- Mg₃GaN (Pm3̄m, no. 221): SevenNet-0 (machine-learned potential) Voigt–Reuss–Hill shear modulus 20.03 GPa, Young's modulus (Voigt–Reuss–Hill average) 53.65 GPa, C11 70.97 GPa, C12 47.97 GPa, C44 29.04 GPa, polycrystalline Poisson's ratio ν (Hill average) 0.339
- chalcopyrite silver gallium ditelluride: PET-OMat-S (machine-learned potential) average volume per atom 31.7 Å³ per atom [experiment: volume = 29.51 Å³/atom (diffraction)]
- Al₃BiAsSb (P3m1, no. 156): DFT (LDA) C44 28.50 GPa, polycrystalline Poisson's ratio ν (Hill average) 0.263, isotropic aggregate V_P 4.469 km/s, aggregate shear-wave velocity V_S 2.534 km/s, elastic-constant Debye temperature T_D 279.4 K
- ScAlNb2O8 (Cm): rSCAN electron effective mass m* 1.15 m_e
- Cu₂S (dicopper sulfide) (Cmcm, no. 63): SevenNet-l3i5 (machine-learned potential) average volume per atom 16.6 Å³ per atom [experiment: Cu2S (P43212): volume = 15.02 Å³/atom (diffraction)]
- SnGeS₃Se (Ima2, no. 46), +3% equibiaxial strain in (001), other strain components zero: r²SCAN+D3(BJ) theoretical minimum direct band gap 0.448 eV
- NiCu (R-3m), on the lattice of TiCu: DFT-PBEsol magnetic moment per atom 0.18 μ_B/atom
- Ba₃HfSn₂O₉ (P4/mmm, no. 123), +1% uniaxial deformation along [110]: HSE06@PBE theoretical minimum direct band gap 3.454 eV
- thenardite (disodium sulfate) (Fddd, no. 70), +1.5% isotropic strain within the (001) plane: DFT (r2SCAN) electron effective mass m* 0.53 m_e
- WC-type molybdenum monophosphide, -1.5% equibiaxial strain in (0001), other strain components zero: DFT (r2SCAN) density of states within about 0.2 eV of the Fermi energy 0.342 states/eV per atom, Fermi velocity averaged over the Fermi surface 6.846 10⁵ m/s, energy relative to the unstrained structure 10.47 meV atom⁻¹, mean in-plane stress (negative in compression) -7.914 GPa
- CdP₂O₆ (cadmium metaphosphate) (C2/m, no. 12): DFT-PBEsol electron effective mass m* 0.36 m_e
- Sn5Si7 (P3m1), +1.6% biaxial strain in the (10-10) plane, other dimensions held: PET-OMAD-S (machine-learned potential) energy relative to the unstrained structure 5.751 meV atom⁻¹, mean in-plane stress (negative in compression) 2.165 GPa
- BaSrHf2O6 (P4/mmm), -1% biaxial strain in the (001) plane: DFT-PBEsol theoretical minimum direct band gap 3.905 eV
- Nb₂AsP (Pc, no. 7), -0.75% isotropic strain within the (001) plane: DFT-PBE energy relative to the unstrained structure 2.164 meV atom⁻¹, mean in-plane stress (negative in compression) -2.561 GPa
- Mn2SeTe (P-6m2): DFT-PBE (remark: doubtful) density of states within about 0.2 eV of the Fermi energy 0.082 states/eV per atom
- MnNbO₄ (Cmmm, no. 65): DFT-PBEsol (remark: not the ground state) average volume per atom 11.1 Å³ per atom